Simulation summary

Task: estimate the EAM (force field) result for Pd5Mg (Cmmm, No. 65).
Answer: shear modulus (Hill average) 33.53 GPa, Young's modulus (Hill average) 93.54 GPa, Poisson's ratio (Hill average) 0.395, longitudinal speed of sound in a polycrystal 4.418 km/s, transverse speed of sound in a polycrystal 1.842 km/s and elastic Debye temperature 248.4 K

Q: What does HSEsol give for B1 ZrN (biaxially strained by +3% in the (111) plane)?
A: The computed band gap is 0.0 eV.
As measured, unstrained ZrN (Fm-3m) has a band gap of 0 eV (a metal, no gap).

Task: estimate the HSE06 result for Al2Hg2Sr (Fmmm, No. 69).
Answer: volume 24 Å³/atom

Task: estimate the optB86b-vdW result for YPdAu4 (R3m) (remark: doubtful: the average over energy may be far from the value at the Fermi level itself, and can even change the other way).
Answer: density of states within about 0.2 eV of the Fermi level 0.485 states/eV per atom